First-principles data

Crystal; Space group; Case; experimental value; Method; Remark; Result
AgCo2Cu2Al5; C2/m; -; -; MACE-MPA-0 (machine-learned potential); -; atomic volume 14.1 A^3/atom
Ti3Te4; R-3; +2% biaxial strain in the (0001) plane, other dimensions held; -; HSE06; doubtful: the cell isn't fully relaxed; "strain energy 7.254 meV per atom; direction-averaged in-plane stress σip (positive for tension) 0.678 GPa"
wolframite InTaO4; -; +0.5% biaxial strain in the (001) plane; -; HSE06; -; "maximum distance from O to its first-shell neighbors 2.136 Å; perpendicular strain ε⊥ along the (001) normal -0.444 %"
CaCu2Se2; #164; -; -; vdW-DF3-opt1; doubtful: it includes the strain energy of another functional's geometry; heat of formation -0.85 eV per atom
TaF5; #85; on the lattice of VF5; -; r2SCAN+D3(BJ); -; "average nearest-neighbor distance 1.875 Å; avg. NN distance at the Ta site (5 neighbors) 1.875 Å"
Mg6SnSiNF; #216; -2.4% uniaxial strain along [111], other dimensions held; -; HSE06; -; calculated energy gap 0.00 eV
Pd3NiSn2Sb6; #148; -; -; MACE-MPA-0 (machine-learned potential); -; atomic volume 23.0 A^3/atom
Ge3SiC4; #187; +2% uniaxial strain along [11-20]; -; HLE16; -; CBM effective mass 0.54 mₑ
Sr2NaO2I; #166; -; -; HSEsol; -; calculated direct band gap 2.284 eV
Pb2Se3; #167; -0.5% biaxial strain in the (0001) plane; -; HSE06; -; calculated energy gap 0.00 eV
FePt; R-3m; -; FePt (CuAuI type, P4/mmm): ordered moment 2.8 μB (for Fe, 300 K, ordered, moment parallel to c, neutron diffraction); SCAN; -; "average DOS within approximately ±0.2 eV of the Fermi level 0.724 states/eV per atom; mean Fermi speed 4.878 10⁵ m/s; spin polarisation of the electronic states near the Fermi level -55.13 %; maximum local spin moment 3.081 μB; energy relative to the P4/mmm phase 178.9 meV per atom"
LaPb2; #65; -; LaPb2 (phase not stated): formation enthalpy -180.8 kJ/mol (direct isoperibol calorimetry); HSE06; doubtful: it includes the strain energy of another functional's geometry; heat of formation -0.64 eV per atom
Pb2MgSe3; Immm; +3% biaxial strain in the (001) plane; -; LDA; -; CBM effective mass 0.19 mₑ
ScAl4N5; Immm; -2.4% biaxial strain in the (001) plane; -; r2SCAN; -; "maximum distance from Al to its first-shell neighbors 2.092 Å; perpendicular strain ε⊥ along the (001) normal 0.884 %"
CuCr2S4; C2/m; -; -; PBEsol; not the ground state; "density ρ 4.879 g/cm^3; average nearest-neighbor distance 2.292 Å; a 12.21 Å; b lattice parameter 3.277 Å; lattice constant c 5.590 Å; conventional-cell β 115.8 degrees"
BaSrCaFeO6; #216; -; -; PBEsol; -; "elastic constant C44 33.33 GPa; maximum local spin moment 2.205 μB; Poisson's ratio from the Hill-averaged bulk and shear moduli 0.319; longitudinal sound speed in the polycrystalline material 6.035 km s⁻¹; polycrystalline shear wave velocity 3.109 km s⁻¹; θD^el 438.4 K"
La10Ag8LiZn; #139; -; -; r2SCAN+SOC; -; average DOS within approximately ±0.4 eV of the Fermi level 0.992 states/eV per atom
h-TiAl2; -; +1.5% biaxial strain in the (100) plane; unstrained TiAl2 (Cmmm): volume 16.09 Å³/atom (diffraction); HSE06; -; atomic volume 16.0 A^3/atom
CsPbGeO3F; #187; -; -; HSE06; -; calculated energy gap 4.32 eV
chalcopyrite ZnSnSb2; -; -3% biaxial strain in the (110) plane; -; HSE06; -; atomic volume 30.4 A^3/atom
Ca4Rh2Au2CN; #139; -; -; WC; -; average DOS within approximately ±0.2 eV of the Fermi level 0.271 states/eV per atom
Zr4AlSiC2; #187; -; -; MS2; doubtful: it includes the strain energy of another functional's geometry; heat of formation -0.76 eV per atom
GaBiS; C2/m; -0.5% biaxial strain in the (100) plane; -; HSE06+D3; -; "calculated direct band gap 0.754 eV; strain energy 0.301 meV per atom; direction-averaged in-plane stress σip (positive for tension) -0.282 GPa"
Ce2CuAgO2S2; #11; -; -; optPBE-vdW; -; total magnetic moment per atom 0.20 μB per atom
HfFeAs; #189; -; -; WC; "not the ground state; doubtful: it includes the strain energy of another functional's geometry"; heat of formation -0.73 eV per atom
Zr2SSe3; #25; -; -; GFN1-xTB (tight binding); doubtful: it relaxed to a cell whose proportions differ from the given one's by over 8%; atomic volume 23.1 A^3/atom
CuInSn2O6; #146; -4.5% uniaxial strain along [0001]; -; r2SCAN; -; atomic volume 12.1 A^3/atom
HfFe5; #216; -1% biaxial strain in the (001) plane; -; PBEsol; -; atomic volume 12.3 A^3/atom
LiLa2RuO6; P21/c; +1% uniaxial strain along [100]; -; PBEsol+DMFT; -; "largest paramagnetic-state d-shell local moment at long times 2.328 μB; largest instantaneous d-shell moment m_inst 2.651 μB"
B2Al5As4Bi3; #160; at 4 GPa; -; SCAN+rVV10; -; atomic volume 22.3 A^3/atom
V2O; #164; -; -; WC; -; "average DOS within approximately ±0.2 eV of the Fermi level 0.709 states/eV per atom; mean Fermi speed 2.444 10⁵ m/s"
UReB3; #194; -; -; r2SCAN; -; average DOS within approximately ±0.2 eV of the Fermi level 0.659 states/eV per atom